[HSE06] BaSrHfZrO6 (P42/mmc, no. 131): calculated smallest direct gap = 4.967 eV
[HSE06@PBE] MgHfN2 (I-42d): calculated smallest direct gap = 3.835 eV
[GW (G₀W₀@PBE)] zincblende SiGe (F-43m, no. 216), under biaxial strain of +1.5% in the (001) plane: calculated smallest direct gap = 2.003 eV
[HSE06@PBE] KYSn2O6 (Amm2), started as Cm: calculated smallest direct gap = 3.983 eV
[r²SCAN] raspite-type PbWO4, +1% uniaxial deformation along [100]: calculated smallest direct gap = 2.905 eV; vs experimental value: unstrained PbWO4 (P21/c): optical gap 3.75 eV (6 K, exciton band from reflectance with Kramers-Kronig analysis)
[HSE06] TiSnGe2O8 (Cmmm): calculated smallest direct gap = 3.769 eV
[r²SCAN] AlBN2 (R3m, no. 160): calculated smallest direct gap = 4.619 eV
[HSE06@PBE] Ga4Al2P3As3 (P3m1): calculated smallest direct gap = 1.602 eV